Relaxed structures from a DFT study of HfS2 (P-3m1) with N on 1.04% of the S sites (3.1×10²⁰ cm⁻³); bulk layered crystal, periodic array of neutral dopants, at the undoped r2SCAN+rVV10 lattice

They can include metastable forms, forms that only their symmetry keeps from distorting, and reference structures, such as a clean host or a free molecule. Many lattices were held, and may come from another functional.

A doped cell (48 Hf, 1 N and 95 S atoms), relaxed in r2SCAN+rVV10 on the undoped crystal's lattice:
144
Lattice="7.2609 12.5762 0 -7.2609 12.5762 0 0 0 17.6403" pbc="T T T"
Hf 0 0.187 0.046
Hf -1.654 3.051 0.046
Hf 1.654 3.051 0.046
Hf 0 6.273 0.006
Hf -1.824 9.427 0.023
Hf 1.824 9.427 0.023
Hf -3.644 12.584 0.006
Hf 0 12.587 0.023
Hf 3.644 12.584 0.006
N 0 2.096 0.758
S -1.796 5.212 1.434
S 1.796 5.212 1.434
S -3.643 8.377 1.429
S 0 8.381 1.444
S 3.643 8.377 1.429
S -1.818 11.53 1.444
S 1.818 11.53 1.444
S -5.46 11.559 1.434
S 5.46 11.559 1.434
S -3.664 14.67 1.434
S 0 14.687 1.429
S 3.664 14.67 1.434
S -1.819 17.814 1.438
S 1.819 17.814 1.438
S 0 20.964 1.438
S 0 4.188 4.44
S -1.817 7.336 4.443
S 1.817 7.336 4.443
S -3.632 10.479 4.443
S 0 10.48 4.444
S 3.632 10.479 4.443
S -5.449 13.626 4.44
S -1.815 13.626 4.443
S 1.815 13.626 4.443
S 5.449 13.626 4.44
S -3.63 16.769 4.446
S 0 16.769 4.446
S 3.63 16.769 4.446
S -1.815 19.912 4.446
S 1.815 19.912 4.446
S 0 23.056 4.446
Hf 0 0 5.875
Hf -1.815 3.144 5.875
Hf 1.815 3.144 5.875
Hf -3.63 6.288 5.876
Hf 0 6.287 5.87
Hf 3.63 6.288 5.876
Hf -5.446 9.432 5.876
Hf -1.816 9.432 5.874
Hf 1.816 9.432 5.874
Hf 5.446 9.432 5.876
Hf -3.631 12.577 5.87
Hf 0 12.577 5.874
Hf 3.631 12.577 5.87
Hf -1.816 15.72 5.876
Hf 1.816 15.72 5.876
Hf 0 18.864 5.878
S 0 2.096 7.31
S -1.813 5.24 7.308
S 1.813 5.24 7.308
S -3.63 8.384 7.31
S 0 8.382 7.307
S 3.63 8.384 7.31
S -5.445 11.53 7.308
S -1.817 11.529 7.307
S 1.817 11.529 7.307
S 5.445 11.53 7.308
S -3.631 14.671 7.308
S 0 14.672 7.31
S 3.631 14.671 7.308
S -1.816 17.816 7.311
S 1.816 17.816 7.311
S 0 20.961 7.311
S 0 4.192 10.329
S -1.815 7.337 10.33
S 1.815 7.337 10.33
S -3.63 10.48 10.33
S 0 10.48 10.331
S 3.63 10.48 10.33
S -5.445 13.624 10.329
S -1.814 13.624 10.33
S 1.814 13.624 10.33
S 5.445 13.624 10.329
S -3.63 16.768 10.329
S 0 16.769 10.33
S 3.63 16.768 10.329
S -1.815 19.912 10.33
S 1.815 19.912 10.33
S 0 23.056 10.329
Hf 0 0 11.764
Hf -1.815 3.144 11.764
Hf 1.815 3.144 11.764
Hf -3.631 6.288 11.765
Hf 0 6.287 11.765
Hf 3.631 6.288 11.765
Hf -5.446 9.432 11.765
Hf -1.816 9.432 11.766
Hf 1.816 9.432 11.766
Hf 5.446 9.432 11.765
Hf -3.631 12.577 11.765
Hf 0 12.577 11.766
Hf 3.631 12.577 11.765
Hf -1.816 15.721 11.765
Hf 1.816 15.721 11.765
Hf 0 18.864 11.767
S 0 2.096 13.194
S -1.816 5.24 13.193
S 1.816 5.24 13.193
S -3.631 8.384 13.196
S 0 8.384 13.196
S 3.631 8.384 13.196
S -5.446 11.528 13.193
S -1.816 11.528 13.196
S 1.816 11.528 13.196
S 5.446 11.528 13.193
S -3.63 14.673 13.193
S 0 14.673 13.196
S 3.63 14.673 13.193
S -1.816 17.816 13.196
S 1.816 17.816 13.196
S 0 20.961 13.196
S 0 4.251 16.157
S -1.817 7.342 16.216
S 1.817 7.342 16.216
S -3.626 10.475 16.216
S 0 10.48 16.231
S 3.626 10.475 16.216
S -5.395 13.595 16.157
S -1.809 13.623 16.216
S 1.809 13.623 16.216
S 5.395 13.595 16.157
S -3.65 16.757 16.22
S 0 16.767 16.219
S 3.65 16.757 16.22
S -1.816 19.913 16.219
S 1.816 19.913 16.219
S 0 23.079 16.22
Hf -1.851 15.725 17.632
Hf 1.851 15.725 17.632
Hf -3.644 18.831 17.632
Hf 3.644 18.831 17.632
Hf 0 18.864 17.638
Hf -1.793 22.037 17.632
Hf 1.793 22.037 17.632
